Calculated properties

r2SCAN+U gives trigonal NiGeTeO6 (P-31c, no. 163) a site magnetic moment (max.) of 1.76 μ_B, a spontaneous magnetization of 0.00 T and an E(lowest non-FM order) − E(FM) of -6 meV per magnetic atom.

r2SCAN+U gives brownmillerite Ca2Cr2O5 a site magnetic moment (max.) of 2.35 μ_B, a spontaneous magnetization of 0.00 T and an E(lowest non-FM order) − E(FM) of -40 meV per magnetic atom.

r2SCAN gives orthorhombic CoNi2 (Immm, no. 71) a site magnetic moment (max.) of 2.03 μ_B, a spontaneous magnetization of 1.20 T, an absolute DOS spin polarization at EF of 64 % and an E(lowest non-FM order) − E(FM) of 91 meV per magnetic atom.

r2SCAN predicts that orthorhombic CoPd2Te2 (Ibam, no. 72) (remark: the magnetic order is undecided) has a site magnetic moment (max.) of 0.43 μ_B, a spontaneous magnetization of 0.00 T, an absolute DOS spin polarization at EF of 0.00 % and an E(lowest non-FM order) − E(FM) of -1 meV per magnetic atom.

revTPSS predicts that Heusler Co2FeGe (Fm-3m, no. 225) has a site magnetic moment (max.) of 2.91 μ_B, a spontaneous magnetization of 1.48 T, an absolute DOS spin polarization at EF of 35 % and an E(lowest non-FM order) − E(FM) of 108 meV per magnetic atom. In the lab, it shows a saturation moment per atom of 1.385 μB (full-Heusler).

r2SCAN gives tetragonal MnPtO4 (I4_1md, no. 109) a site magnetic moment (max.) of 2.40 μ_B, a spontaneous magnetization of 0.00 T and an E(lowest non-FM order) − E(FM) of -30 meV per magnetic atom.

r2SCAN predicts that Gd3Si2O8Br (Ima2) has a site magnetic moment (max.) of 6.88 μ_B, a spontaneous magnetization of 0.00 T and an E(lowest non-FM order) − E(FM) of -2 meV per magnetic atom.

r2SCAN gives monoclinic V5Se4 (C2/m, no. 12) a site magnetic moment (max.) of 2.17 μ_B, a spontaneous magnetization of 0.00 T and an absolute DOS spin polarization at EF of 0.00 %.

r2SCAN predicts that triclinic LiNi9O10 (P-1, no. 2) has a site magnetic moment (max.) of 1.59 μ_B, a spontaneous magnetization of 0.07 T, an absolute DOS spin polarization at EF of 99 % and an E(lowest non-FM order) − E(FM) of -107 meV per magnetic atom.

r2SCAN+U predicts that monoclinic TaWO5 (C2/c, no. 15) has a site magnetic moment (max.) of 0.41 μ_B, a spontaneous magnetization of 0.00 T and an E(lowest non-FM order) − E(FM) of -6 meV per magnetic atom.

r2SCAN+U predicts that TlNi2SbO6 (R3) has a site magnetic moment (max.) of 1.69 μ_B, a spontaneous magnetization of 0.00 T and an E(lowest non-FM order) − E(FM) of -31 meV per magnetic atom.

r2SCAN+U gives monoclinic Y2W2O7 (C2/m, no. 12) (remark: the magnetic order is undecided) a site magnetic moment (max.) of 1.46 μ_B, a spontaneous magnetization of 0.00 T and an E(lowest non-FM order) − E(FM) of -7 meV per magnetic atom.

r2SCAN gives Na2HgF6 (Pnnm) a site magnetic moment (max.) of 0.58 μ_B, a spontaneous magnetization of 0.16 T and an E(lowest non-FM order) − E(FM) of 2 meV per magnetic atom.

r2SCAN+U+rVV10 gives delafossite copper(I) ferrite a site magnetic moment (max.) of 4.00 μ_B, a spontaneous magnetization of 0.00 T and an E(lowest non-FM order) − E(FM) of -11 meV per magnetic atom. Experiment gives it an ordered moment of 4.4 μB (delafosite, for Fe) and a saturation moment per atom of 1.25 μB (delafossite, rhombohedral, powder, in a saturating field, 8 K, pulsed-field magnetization).

r2SCAN gives rhombohedral Fe8Al3 (R-3m, no. 166) a site magnetic moment (max.) of 2.70 μ_B, a spontaneous magnetization of 1.72 T, an absolute DOS spin polarization at EF of 69 % and an E(lowest non-FM order) − E(FM) of 19 meV per magnetic atom.

r2SCAN predicts that rhombohedral MgTi3Ni4 (R-3m, no. 166) (remark: the magnetic order is undecided) has a site magnetic moment (max.) of 0.20 μ_B, a spontaneous magnetization of 0.00 T, an absolute DOS spin polarization at EF of 0.00 % and an E(lowest non-FM order) − E(FM) of -1 meV per magnetic atom.

r2SCAN predicts that Fe5Co4 (I4/mmm) has a site magnetic moment (max.) of 3.02 μ_B, a spontaneous magnetization of 2.44 T, an absolute DOS spin polarization at EF of 40 % and an E(lowest non-FM order) − E(FM) of 207 meV per magnetic atom.

r2SCAN+U predicts that orthorhombic V2O3F (Cmcm, no. 63) has a site magnetic moment (max.) of 1.46 μ_B, a spontaneous magnetization of 0.55 T and an E(lowest non-FM order) − E(FM) of 5 meV per magnetic atom.

r2SCAN predicts that cubic Ba2TbWO6 (Fm-3m, no. 225) (remark: 4f moments left out; the magnetic order is undecided) has a site magnetic moment (max.) of 0.24 μ_B, a spontaneous magnetization of 0.00 T and an E(lowest non-FM order) − E(FM) of -1 meV per magnetic atom.

r2SCAN gives Fe5Ir3 (Cmmm) a site magnetic moment (max.) of 3.28 μ_B, a spontaneous magnetization of 2.04 T, an absolute DOS spin polarization at EF of 37 % and an E(lowest non-FM order) − E(FM) of 115 meV per magnetic atom.

r2SCAN+U predicts that triclinic MnV(P2O7)2 (P1, no. 1) (remark: the magnetic order is undecided) has a site magnetic moment (max.) of 3.36 μ_B, a spontaneous magnetization of 0.18 T and an E(lowest non-FM order) − E(FM) of 1 meV per magnetic atom.

r2SCAN gives tetragonal manganomanganic oxide (I4_1/amd, no. 141) a site magnetic moment (max.) of 3.91 μ_B, a spontaneous magnetization of 0.00 T and an E(lowest non-FM order) − E(FM) of -84 meV per magnetic atom. As measured, Mn3O4 (I41/amd) has an ordered moment of 3.78 μB (hausmannite, for Mn, 29 K, tetrahedral A site) and a saturation magnetisation of 0.274 T (body-centred tetragonal, 0 K).

r2SCAN+U predicts that Mg14FeVO16 (Pmmm) has a site magnetic moment (max.) of 3.40 μ_B, a spontaneous magnetization of 0.00 T and an E(lowest non-FM order) − E(FM) of -48 meV per magnetic atom.

r2SCAN+U predicts that Ca2CuO3 (Immm) has a site magnetic moment (max.) of 0.55 μ_B, a spontaneous magnetization of 0.00 T and an E(lowest non-FM order) − E(FM) of -177 meV per magnetic atom. When Ca2CuO3 (Immm) is measured, the ordered moment is 0.09 μB (quasi one-dimensional corner-sharing Cu-O chain structure, single crystal, for Cu, zero-field muon spin relaxation).